| Compound | Symmetry | Case | Method | Remark | Result | experiment |
|---|---|---|---|---|---|---|
| MgSnO₂ | No. 11 | - | MACE-MPA-0 (machine-learned potential) | - | atomic volume 16.6 Å3/atom | - |
| ZnBi₂GeO₆ | No. 146 | on the lattice of ZnBi2SnO6 | DFT (r2SCAN) | - | harmonic average of the effective mass of holes over crystal directions 2.140 m0 | - |
| TiTa₂NbCo₈ | No. 156 | - | DFT (PBEsol) | - | atomic volume 12.1 Å3/atom | - |
| MoNbSe₄ | No. 187 | - | PBE+SOC | - | D(E) averaged from about 0.2 eV below to about 0.2 eV above EF 0.462 states/eV per atom | - |
| SiO2 | C2221 | -4.5% biaxial strain in the (100) plane | GLLB-SC | - | me* 0.57 m0 | SiO2 (amorphous): electron mass = 0.5 m_e (film, tunnelling effective mass, thermally grown thin oxide, Fowler-Nordheim tunnelling) |
| In₄AlP₂Sb₃ | No. 44 | +1% biaxial strain in the (001) plane | DFT-LDA | - | atomic volume 29.3 Å3/atom | - |
| TaNi3 | Pmmn | - | DFT (PBE) | - | a-axis lattice constant 4.251 Å; b 5.115 Å; unit cell dimension c 4.551 Å; mass density 11.98 g cm⁻³; average nearest-neighbor distance 2.536 Å; shortest Ni–X distance (X in the first shell) 2.528 Å | a = 4.24, b = 5.1, c = 4.52 Å (diffraction, on the paper's own axes) |
| ordered Cd₀.₅Zn₀.₅Te | No. 156 | -1.6% biaxial strain in the (0001) plane | PET-OMat-S (machine-learned potential) | without LO-TO splitting | ω_max(Γ) 166 cm^-1 | - |